Computed values

[optB86b-vdW] Zr2Co2Li in Immm (remark: doubtful: the average over energy may be far from the value at the Fermi level itself, and can even change the other way): D(E) averaged from about 0.2 eV below to about 0.2 eV above EF = 0.800 states/eV per atom
[MEAM (force field)] Mn3Ni in I4/mmm: GH = 47.61 GPa, isotropic Young's modulus in the Voigt–Reuss–Hill (VRH) scheme = 128.8 GPa, elastic stiffness c11 = 188.3 GPa, elastic stiffness c12 = 124.9 GPa, elastic stiffness c13 = 124.3 GPa, elastic stiffness c33 = 187.2 GPa
[mBJ] BaSrBi4O12 in C2/m, -0.8% biaxial strain in the (001) plane (remark: doubtful): mh* (harmonic average over directions) = 4.535 m_0
[mBJ] ST12 germanium: calculated minimum direct band gap = 0.784 eV
[PET-OMat-S (machine-learned potential)] Ti4Mn3Fe in P4/mmm: elastic stiffness c44 = 46.91 GPa, νH = 0.329, longitudinal sound speed in the polycrystalline material = 6.137 km/s, transverse sound velocity vt of the polycrystalline aggregate = 3.098 km/s, Debye characteristic temperature from elastic data = 437.4 K
[r²SCAN] Ti3Si4C7 in R3m, 3 GPa: photon energy at which the absorption coefficient reaches 10 μm⁻¹ = 1.526 eV, reflectance at 589 nm = 33.80 %, real refractive index (589 nm) = 3.598, 589 nm extinction coefficient = 0.774, real refractive index (193 nm) = 2.520, 193 nm extinction coefficient = 1.502
[r²SCAN] sodium monouranate in I4/mmm: lowest zone-center optical phonon frequency (negative if imaginary) = -47.21 1/cm, mean high-frequency relative permittivity = 3.568, zero-frequency electronic refractive index (directional average) = 1.889, birefringence n∥ − n⊥ relative to the optic axis = -0.263
[r²SCAN] ordered Ir2Si0.5Ge0.5 in Pmn21, shear strain of +1.8% between the [100] and [001] directions: average nearest-neighbor distance = 2.450 Å, minimum distance from Si to its nearest neighbors = 2.402 Å, maximum distance from Si to its first-shell neighbors = 2.536 Å
[PET-OMat-S (machine-learned potential)] Pt3Se4 in R-3m (remark: doubtful: it includes the strain energy of another functional's geometry): formation enthalpy = -0.34 eV per atom
[DFT-LDA] scandium(III) chloride in P21/c, 8 GPa: mh* (harmonic average over directions) = 0.852 m_0
[DFT-LDA] nickeline (nickel arsenide), under biaxial strain of +3% in the (10-10) plane: mean atomic volume = 13.8 A^3/atom; vs experiment: unstrained NiAs (P63/mmc): volume = 14.07 Å³/atom (diffraction)
[HSE06+D3] C10H4F2O2S in Pnma, at 6 GPa: mean atomic volume = 9.1 A^3/atom; vs experiment: C10H4F2O2S (Pnma) at ambient pressure: volume = 11.22 Å³/atom (120 K, diffraction)
[optB88-vdW] Ta2GaGe in P63/mmc: D(E) averaged from about 0.2 eV below to about 0.2 eV above EF = 0.600 states/eV per atom
[MACE-MPA-0 (machine-learned potential)] PtNi3Ge4 in Pm, +1.5% uniaxial strain along [010]: mean atomic volume = 14.6 A^3/atom
[DFT-LDA] FeAlGe in I4mm: calculated Eg = 0.00 eV
[GGA-PBEsol] W5Al2C3 in R-3m: calculated Eg = 0.00 eV